Pb3SnS4 (P4mm) by HSE06@PBE → calculated Eg 0.79 eV
TiZr2S6, sheet, -2.4% in-plane uniaxial strain perpendicular to the shortest lattice vector by HSE03 → calculated Eg 0.99 eV
GeS (Cmcm) by r2SCAN → calculated Eg 0.55 eV; vs experiment: GeS (Pnma): band gap = 1.6 eV
MgCd3S2Se2 (P3m1), in the unit cell of MgZn3S2Se2 by PBE0 → calculated Eg 3.02 eV
InGaSb2 (R-3m) by PBE → calculated Eg 0.00 eV; vs experiment: Ga0.5In0.5Sb (alloy, F-43m): band gap = 0.43 eV
HfTiO4 (P21/m), in the unit cell of HfZrO4 by PBE → calculated Eg 2.39 eV; vs experiment: HfTiO4 (orthorhombic, Pbcn): optical gap = 3.42 eV (nanostructure, nanocrystalline sputtered film, allowed indirect transition, optical transmission)
WSSe (R3m) by PBEsol → calculated Eg 0.90 eV; vs experiment: WSSe (R3m): optical gap = 1.77 eV (film, 1 layer, 295 K, micro-photoluminescence peak)
ZnSb (Pbca), in the unit cell of ZnBi by PBEsol → calculated Eg 0.00 eV; vs experiment: unstrained ZnSb (Pbca): band gap = 0.5 eV
MgZnO2 (P-6m2) by HSE06@PBE → calculated Eg 3.01 eV; vs experiment: Mg0.5Zn0.5O (alloy): band gap = 4.5 eV (film)
rutile GeO2, biaxially strained by +2.25% in the (110) plane, cell otherwise fixed by HSE06@PBE → calculated Eg 2.30 eV; vs experiment: unstrained GeO2 (rutile, P42/mnm): band gap = 4.6 eV
Hg2Zn2S3Se (P3m1) by revPBE+D3(BJ) → calculated Eg 0.00 eV
Na4SSe (P4/mmm) by AM05 → calculated Eg 2.31 eV
Sr2CaTi2O7 (I4mm), +0.75% [001]/[110] shear strain by vdW-DF-C09 (remark: doubtful: the cells may differ in a second way, such as a distortion that only some of them made, so their differences needn't come from the stated change) → calculated Eg 1.85 eV
Pb2Sn2S3Te (Pmmm) by BLYP → calculated Eg 0.00 eV
cotunnite (PbCl2) by PBE → calculated Eg 3.88 eV; vs experiment: band gap = 4.86 eV (orthorhombic, 5 K, from n=1 and n=2 excitons, assumed hydrogenic, exciton series)
CuZnH3 (Pm-3m), at 6 GPa by PBEsol → calculated Eg 0.00 eV
Sn2SSe3 (P3m1) by HSE03 → calculated Eg 1.00 eV
MoSSe (P3m1), (0001) in-plane biaxial strain of +1.5% by PBE+D3(BJ) → calculated Eg 0.41 eV; vs experiment: MoSSe (P3m1): optical gap = 1.78 eV (film, 1 layer, 0 K, photoluminescence of the neutral exciton)
Na6S5O (P31m), (0001) in-plane biaxial strain of -1% by HSE06@PBE → calculated Eg 2.08 eV
Ta2Se5 (Cmmm) by rSCAN → calculated Eg 0.00 eV
SnPbGe2 (P-4m2), biaxially strained by -1.5% in the (110) plane, cell otherwise fixed by PBEsol → calculated Eg 0.00 eV
VMo2S3Se3 (P3m1) by LAK → calculated Eg 0.00 eV
Ge4SSe3 (Pm), -1% [010] uniaxial strain by LDA → calculated Eg 0.69 eV; vs experiment: GeS0.25Se0.75 (alloy, Pnma): band gap = 1.27 eV (nanostructure, diffuse reflectance)
ScGaN2 (R-3m), biaxially strained by +1% in the (0001) plane, cell otherwise fixed by HSE06 → calculated Eg 2.66 eV
Si4C3Ge (Amm2) by MS2 → calculated Eg 0.00 eV
PdCo5 (P-6m2) by AM05 → calculated Eg 0.00 eV
AlTaO4 (P2/c) by PBE → calculated Eg 3.70 eV
Pb3HfZrTiO9 (P3m1), -1% biaxial strain in the (0001) plane by GLLB-SC → calculated Eg 4.61 eV
FeSeS (Pmn21), (100) in-plane biaxial strain of +2.4% by PBEsol → calculated Eg 0.36 eV
BaSrNb2O6 (Fm-3m) by HSE03 → calculated Eg 0.00 eV
MgHg2CoO4 (Cm) by PBEsol → calculated Eg 0.00 eV
TiIrO4 (P21/c), -1.5% [001] uniaxial strain, lateral dimensions fixed by PBEsol → calculated Eg 0.00 eV